Calculated properties

Experimentally, Sr2Co2O5 (Ima2) has a volume of 13.36 Å³/atom (diffraction). r2SCAN+U gives Sr2Co2O5 in Pbam a volume of 12.8 Å³/atom. r²SCAN predicts that K2AuIn in Cmcm has a q_Bader(Au) of -1.05 e. HSE predicts that CuHg2AsSe4 in Cmc2_1 has a theoretical smallest valence-to-conduction band separation at the same k-point of 1.29 eV and a theoretical band gap including spin-orbit coupling of 1.28 eV. r²SCAN predicts that YOs2Ga3 in Cmmm has a formation energy from the elements of -0.28 eV/atom. r²SCAN predicts that SrIr3Sn4 in P4/mmm has a shear elastic modulus of 30 GPa and a Young's modulus E of 84 GPa. r2SCAN+rVV10 gives LiBF4 in I-42m a shear elastic modulus of 19 GPa and a Young's modulus E of 48 GPa. HSE gives CsPbIO6 in P312 a theoretical smallest valence-to-conduction band separation at the same k-point of 3.23 eV. HSE gives RbFeBr3 in Pm-3m a total magnetic moment per atom of 0.00 Bohr magnetons per atom.